Q: What does HSE06@PBE give for SnGe2SiO8 (Cmmm)?
A: The theoretical largest energy gap near the Fermi level is 3.779 eV and the theoretical ε(lowest unoccupied) − ε(highest occupied) is 3.779 eV.

Task: estimate the HISS result for the H2 Pd1 Rb2 (001) surface (I4/mmm) (slab thickness = 6.3 Å) (remark: doubtful: it includes the strain energy of another functional's geometry).
Answer: surface energy γ 0.10 J m-2

Q: What does DFT (LDA) give for a neutral In antisite on the As site (next to 2 B) in As3 B5 In1 P3 (Cm) (36-atom supercell)?
A: The DOS near EF (about ±0.4 eV) is 0.046 states/eV per atom.

Q: What does r2SCAN+rVV10 give for the Cr1 Pt3 (0001) surface (P63/mmc) (slab thickness = 4.5 Å)?
A: The workfunction is 5.22 eV.

Q: What does DFT (r2SCAN) give for the Co2 Ni1 (100) surface (I4/mmm) (slab thickness = 4.9 Å)?
A: The magnetic moment is 1.53 μB per atom.

Q: What does r2SCAN+D3(BJ)-ATM give for RbAlO2 (I-42d)?
A: The average volume per atom is 15.3 Å3/atom.
Experiment gives RbAlO2 (Fd-3m) a volume of 15.47 Å³/atom (diffraction).

Q: What does DFT (r2SCAN) give for C2 Pb1 Si1 (Amm2)?
A: The ρ_calc is 6.532 g/cm³, the mean nearest-neighbour (NN) spacing is 1.831 Å and the mean interatomic distance between carbon and its 4 nearest neighbouring atoms is 2.002 Å.

Task: estimate the DFT-PBEsol result for germanium diselenide (P41212).
Answer: hole effective mass (harmonic mean over directions) 0.595 mₑ

Task: estimate the r2SCAN-L result for Hf at the Ca position in Ca1 Pt4 Si2 (P42/mnm) (substitution level 1/4).
Answer: ΔE_sub 0.99 eV

Task: estimate the RS-DDH result for corundum-type indium(III) sulfide.
Answer: theoretical largest energy gap near the Fermi level 1.383 eV and theoretical ε(lowest unoccupied) − ε(highest occupied) 1.383 eV
Experimentally, In2S3 (I41/amd) has a band gap of 2.1 eV.

Q: What does DFT (r2SCAN) give for Al3 As3 Ga1 Sb1 (Amm2)?
A: The cell parameter a is 4.107 Å, the b-axis lattice constant is 8.213 Å and the lattice parameter c is 11.61 Å.

Task: estimate the DFT (r2SCAN) result for a slab cut parallel to the (100) plane of ordered Hf0.5Zr0.5Zn2 (t_film ≈ 8 Å, surface ∥ parent {11-20}_hex, Hg replacing the outermost Zn).
Answer: workfunction 4.90 eV

Q: What does DFT-PBEsol give for the (100) surface of Au3Cu7 (C2/m) (19.9 Å film)?
A: The DOS near EF (about ±0.2 eV) is 0.270 states/eV per atom.

Q: What does DFT (r2SCAN) give for Ta at the Nb position in Ba4 Ca1 Nb3 O12 (Im-3m) (substitution level 1/6)?
A: The DOS near EF (about ±0.4 eV) is 0.268 states/eV per atom.

Task: estimate the hybrid DFT (HSE06) result for the calcium metaplumbate (001) surface (Pnma) (slab thickness = 11.3 Å).
Answer: surface energy γ 0.96 J m-2

Q: What does DFT-PBEsol give for O at the N position in uranium nitride chloride (P4/nmm) (substitution level 1/8) (remark: doubtful)?
A: The DOS near EF (about ±0.4 eV) is 1.664 states/eV per atom and the electron spin polarization in an energy window around EF is 94.71 %.

Task: estimate the DFT (r2SCAN) result for a neutral Ga monovacancy (13-fold site) in Ba1 Ga4 Pt2 Rh1 (R-3m) (32-atom supercell).
Answer: DOS near EF (about ±0.4 eV) 0.402 states/eV per atom

Q: What does hybrid DFT (HSE06) give for Ca at the Mg position in Mg1 Rb2 Se4 Zn2 (C2/m) (substitution level 1/4)?
A: The cell parameter a is 15.90 Å, the b-axis lattice constant is 4.073 Å, the lattice parameter c is 7.997 Å, the average distance from the dopant site to its 10 nearest neighbors is 3.181 Å and the volumetric strain based on volume per atom is 1.650 %.

Task: estimate the hybrid DFT (HSE06) result for Br2 O1 Rb4 (I4/mmm).
Answer: theoretical energy gap 1.74 eV

Task: estimate the SevenNet-l3i5 (machine-learned potential) result for Al1 N1 Nb1 Ti1 (P-6m2) (remark: without LO-TO splitting).
Answer: highest Γ-point phonon frequency 595 cm-1

Task: estimate the r2SCAN+rVV10 result for a neutral Pb antisite on the Br site (site 2 of 3) in Br6 Pb2 Sn1 (R-3m) (36-atom supercell).
Answer: theoretical largest energy gap near the Fermi level 0.815 eV and theoretical ε(lowest unoccupied) − ε(highest occupied) 0.684 eV

Q: What does PBEsol+DMFT give for Co6 Fe5 Ga1 (Immm)?
A: The largest screened d-shell local moment in the paramagnetic phase is 2.431 Bohr magnetons and the maximum instantaneous local moment of a d shell is 2.686 Bohr magnetons.

Q: What does WC give for Cd at the Ga position in Ga1 Zn2 (I4/mmm) (substitution level 1/9)?
A: The DOS near EF (about ±0.4 eV) is 0.241 states/eV per atom.

Q: What does hybrid DFT (HSE06) give for a two-dimensional (2D) nanosheet of ordered Sn0.5Ge0.5Se (P21/c) (2 monolayers)?
A: The theoretical energy gap is 1.61 eV.

Task: estimate the DFT-PBEsol result for a neutral Hf monovacancy (15-fold site) in Al1 Hf5 Sn2 (C2/c) (32-atom supercell, elemental reference states).
Answer: formation energy E_f 2.73 eV

Q: What does DFT-PBEsol give for the neutral O self-interstitial in Fe1 La2 O6 Sc1 (P-1) (30-atom supercell) (remark: not the ground state)?
A: The M_tot per cell is 15 Bohr magnetons and the largest on-site spin moment is 3.865 Bohr magnetons.

Q: What does DFT (r2SCAN) give for a neutral Y monovacancy in H2 S1 Se1 Y2 (P-3m1) (24-atom supercell) (remark: doubtful: the moment doesn't fit the electron count, so bands are partly filled on this k-mesh)?
A: The M_tot per cell is 2.778 Bohr magnetons and the largest on-site spin moment is 0.434 Bohr magnetons.

Q: What does r2SCAN+rVV10 give for a neutral Si antisite on the Ni site in Ni1 Ru1 Sc1 Si2 (I-4m2) (25-atom supercell, elemental reference states)?
A: The formation energy E_f is 1.47 eV.

Task: estimate the hybrid DFT (HSE06) result for the Al1 Cu1 Pd1 Zn1 (110) surface (F-43m) (slab thickness = 8.4 Å) (remark: doubtful: the k-mesh, or the interpolation on it, may be too coarse).
Answer: workfunction 4.70 eV

Q: What does hybrid DFT (HSE06) give for a neutral Ta antisite on the Hf site in C2 Hf1 Ta1 V1 (R3m) (35-atom supercell)?
A: The DOS near EF (about ±0.4 eV) is 0.221 states/eV per atom.

Task: estimate the DFT (r2SCAN) result for Mg at the Ge position in Ge1 O8 Zr3 (I-42m) (substitution level 1/4).
Answer: M_tot per cell 2 Bohr magnetons and largest on-site spin moment 0.110 Bohr magnetons

Q: What does DFT-PBEsol give for YCo4Sn6 (I-42m)?
A: The average volume per atom is 18.4 Å3/atom.